Simulation summary

When Mn9Ag2CuO16 in C222 is calculated with PBE+U, the volume is 11.8 Å³/atom.
When InBNP in R3m is calculated with PBE+D3(BJ), the volume is 13.9 Å³/atom.
We ran PBEsol on WMoIrCoCu4 in #38 and found that its volume is 12.7 Å³/atom.
We ran MACE-MPA-0 (machine-learned potential) on CaZn6O7 in Imm2 and found that its volume is 13.1 Å³/atom.
We ran MACE-MPA-0 (machine-learned potential) on K2ClI in #123 and found that its volume is 40.2 Å³/atom.
When Ge3C in #156 is calculated with GFN1-xTB (tight binding), the volume is 18.4 Å³/atom.
When LiAlI4 in #11 is calculated with PBE+D3(BJ), the volume is 36.7 Å³/atom.
When MgSnO2 in Pmm2 (Pmm2 order with 75% unlike pairs) is calculated with PBE+D3(BJ), the volume is 16.2 Å³/atom.
We ran PBEsol on YAg2P2 in #139 and found that its volume is 18.0 Å³/atom.
We ran MACE-MPA-0 (machine-learned potential) on Cd2SeTe in P3m1 and found that its volume is 33.5 Å³/atom.
When Sr3P4 in #43 is calculated with PET-OMAD-S (machine-learned potential), the volume is 25.0 Å³/atom. Measurements on it find a volume of 25.90 Å³/atom (diffraction).
We ran LDA on Tl2TiF6 in #164 and found that its volume is 14.8 Å³/atom.
We ran rev-vdW-DF2 on WMoP2I2 in #26 (at 1 GPa) and found that its volume is 21.6 Å³/atom.
When Sc5InN6 in #12 (ε_biax = +0.5% in the (100) plane) is calculated with PBEsol, the volume is 11.5 Å³/atom.
When Cs2AuTlI6 in P4/mmm (at 2 GPa) is calculated with PBE, the volume is 41.0 Å³/atom.
We ran PET-MAD-S 1.6 (machine-learned potential) on CuGaW2O8 in #15 and found that its volume is 10.7 Å³/atom.